RuNi2Cu [P-6m2], -0.75% strain applied along the [1-100] axis by r2SCAN meta-GGA -> intrinsic resistivity at 300 K 9.7 μΩ-cm
Na2HgSiSe4 [I-42m] by HSE06 hybrid DFT (remark: without LO-TO splitting) -> maximum zone-center phonon frequency (no LO-TO splitting) 411 cm^-1
fluorite-type CoSi2 [Fm-3m], +1% isotropic strain within the (110) plane by CHGNet 0.3.0 (machine-learned potential) -> V/N 12.9 A^3/atom; vs measured: unstrained CoSi2 (Fm-3m): volume 12.87 Å³/atom (diffraction)
Ba2FeO2F2 [I4/mmm] by HSE03 -> lowest zone-center optical phonon frequency (negative if imaginary) 88.14 cm^-1
Cs2LiWF6 [Fm-3m] by r2SCAN meta-GGA -> D(E) averaged from about 0.2 eV below to about 0.2 eV above EF 1.613 states/eV per atom
YRhNiB2C [I-4m2] by DFT-LDA -> V/N 11.1 A^3/atom
Ba2SrGa3 [P-1] by r²SCAN+SOC -> V/N 37.7 A^3/atom
CaLiAs [I4/mmm] by WC (remark: without LO-TO splitting) -> maximum zone-center phonon frequency (no LO-TO splitting) 378 cm^-1
Li2CN2 [R-3m] by DFT (PBEsol) -> calculated band gap 3.85 eV
Th2N2Se [P-3m1], -1% strain applied along the [1-100] axis by DFT (PBEsol) -> V/N 19.7 A^3/atom
BaSrMg4Au2Ag2 [Amm2] by DFT (PBEsol) -> D(E) averaged from about 0.4 eV below to about 0.4 eV above EF 0.528 states/eV per atom, GH 16.51 GPa, modulus of elasticity (Hill average) 44.42 GPa, Γ-point frequency of the computational cell's topmost phonon branch 267.3 cm^-1, formation energy referenced to the I4mm phases of BaMg2AuAg and SrMg2AuAg 3.407 meV per atom, Hill-averaged Poisson ratio 0.345
AgC4N3 [Ima2] by r²SCAN+D3(BJ) -> E_form 0.46 eV per atom
C49 HfSi2 [Cmcm] by SG4 -> lowest zone-center optical phonon frequency (negative if imaginary) 116.6 cm^-1
CsK2PO4 [I-42m], under an applied pressure of 5 GPa by HSE06 hybrid DFT -> calculated lowest direct band-gap energy E_dir 6.150 eV
Cu2GaAlS4 [I-42m] by DFT (PBEsol) (remark: without LO-TO splitting) -> maximum zone-center phonon frequency (no LO-TO splitting) 442 cm^-1
PdSe2 [Pbca], -1% strain applied along the [100] axis by DFT (PBEsol) -> maximum first-shell Pd–neighbour separation r_max 2.584 angstrom, mean lateral strain ε_lat 0.445 %
AlInSi2S6 [Cm], +2.4% strain applied along the [100] axis by rVV10 (remark: without LO-TO splitting) -> maximum zone-center phonon frequency (no LO-TO splitting) 550 cm^-1
MgZn2CdSTe3 [Pm] by r2SCAN meta-GGA -> direction-averaged hole mass mh (harmonic mean) 0.301 m_e, Γ-point frequency of the computational cell's topmost phonon branch 331.4 cm^-1, formation energy referenced to the Pm phases of MgZn3STe3 and MgCd3STe3 -17.41 meV per atom
SrAu2In5 [C2/m] by HSE06 hybrid DFT -> lowest zone-center optical phonon frequency (negative if imaginary) 34.21 cm^-1
wurtzite InP [P63mc], -1.6% strain applied along the [11-20] axis by HSE06 hybrid DFT -> calculated lowest direct band-gap energy E_dir 1.388 eV, elastic strain energy 2.004 meV per atom, longitudinal stress in uniaxial tension (+) or compression (−) -1.567 GPa; vs measured: InP (P63mc): band gap 1.42 eV (nanostructure, 300 K, photoluminescence)
CaMgAu2 [P4/mmm], +3.6% shear, axes [100] and [001] by HISS -> lowest zone-center optical phonon frequency (negative if imaginary) 58.66 cm^-1
Pb4Te4SeS [P2/m] by r2SCAN meta-GGA -> D(E) averaged from about 0.2 eV below to about 0.2 eV above EF 0.568 states/eV per atom
BaLaNO [R3m], +1.5% isotropic strain within the (10-10) plane by TM -> V/N 20.1 A^3/atom
D022 VAl3 [I4/mmm], -0.8% strain applied along the [100] axis by DFT-LDA -> D(E) averaged from about 0.2 eV below to about 0.2 eV above EF 0.247 states/eV per atom, average electron speed at the Fermi level 2.018 10⁵ m/s, elastic strain energy 0.561 meV per atom, longitudinal stress in uniaxial tension (+) or compression (−) -1.580 GPa